Compound & Symmetry & Case & expt. & Method & Remark & Result \\
\hline
LiYF$_4$ & No. 88 & - & - & r2SCAN+rVV10, averaged at 300 K & - & avg. m$_h$* 11.44 mₑ \\
La3PtTeI2 & R3m & - & - & optB86b-vdW & - & ΔH$_f$ -1.41 eV per atom \\
Cs$_{20}$K$_6$Si$_6$O$_{25}$ & No. 146 & - & - & r²SCAN & - & ΔH$_f$ -2.06 eV per atom \\
Ta-doped WS$_2$ (10^20.35 cm⁻³) grown at 700 °C with an anion share of 0.6 & - & - & - & HSE06 defect energies with mass action & an upper limit & log10 of the number of compensating elementary charges per cm³ 12 \\
ScPd2Pb & Fm-3m & - & - & r2SCAN+rVV10 & - & crystallographic density D$_x$ 10.71 g cm⁻³; ΔE vs. competing phases -3 meV/atom; cohesive energy E$_c$ 4.76 eV per atom; density of states at the Fermi level 0.44 per eV per atom \\
BaSc$_2$Ga$_2$ & No. 139 & (001) surface plane & - & PBE & - & specific surface energy 0.66 J/m^2 \\
CsSb$_4$O$_6$Cl & No. 191 & - & - & optB86b-vdW & - & net magnetization 0.00 μ_B/atom \\
CN/CF$_3$-functionalized Si(111) surface (coverages of ⅔ and ⅓, respectively) at a strain of −1.03% & - & - & - & VASP (PBE) & - & energy change upon grafting 0.422 eV per site; ionization energy 8.16 eV; electron affinity (EA) 7.68 eV \\
ThCl4 & I41/a & - & density = 4.64 g/cm³ (tetragonal); ThCl4 (I41/amd): cohesive energy = 4.75 eV per atom (heats of formation) & r2SCAN+rVV10 & - & crystallographic density D$_x$ 4.71 g cm⁻³; ΔE vs. competing phases -365 meV/atom; cohesive energy E$_c$ 4.91 eV per atom \\
TiW2B4 & P42/mmc & - & - & r²SCAN & - & net magnetization 0.00 μ_B/atom \\
Ni$_7$AlSb$_2$ & No. 12 & - & - & r²SCAN & - & ΔH$_f$ -0.15 eV per atom \\
NaAlSi & No. 129 & - & volume = 21.03 Å³/atom (diffraction) & r2SCAN+rVV10 & - & volume 20.4 Å³/atom \\